Within rVV10, orthorhombic InI (Cmcm) is found to have a cell volume per atom of 38 Å³/atom. As measured, it has a volume of 37.35 Å³/atom (diffraction).
Within vdW-DF2, orthorhombic Ga2Sn2S5 (Pna21) is found to have an E_form of -0.7 eV atom⁻¹.
orthorhombic PdSe2 (Pbca) was studied in BEEF-vdW, where its cell length a equals 5.842 Å, its b equals 5.989 Å and its unit-cell edge length c equals 8.353 Å. In the lab, it shows a = 5.741, b = 5.866, c = 7.691 Å (powder, on the paper's own axes).
clinopyroxene LiCrGe2O6 (P21/c) was studied in rVV10 (remark: in its own antiferromagnetic order), where its magnetic moment per atom equals 0.0 μ_B/atom.
Within RPBE, Cu4O3 (I41/amd) is found to have a cell length a of 6.015 Å and a unit-cell edge length c of 9.934 Å. In the lab, it shows a = 5.837, c = 9.932 Å (paramelaconite).
wurtzite CdSe (P63mc) was studied in BLYP, where its C33 equals 67.2 GPa, its C44 equals 12.8 GPa and its C66 equals 14.2 GPa. In the lab, it shows a C33 of 84.3 GPa, a C44 of 13.17 GPa (single crystal, 298 K) and a C66 of 14.45 GPa (single crystal, 298 K).
Within r2SCAN+D4, tetragonal WSi2 (I4/mmm) is found to have a cell volume per atom of 13 Å³/atom. Experimentally, WSi2 (I4/mmm) has a volume of 13.48 Å³/atom (diffraction).
Within PET-OMat (a learned potential that was trained on PBE), at its own relaxed structure and not DFT's, tetragonal Nb5Ge3 (I4/mcm) is found to have an E_form of -0.5 eV atom⁻¹.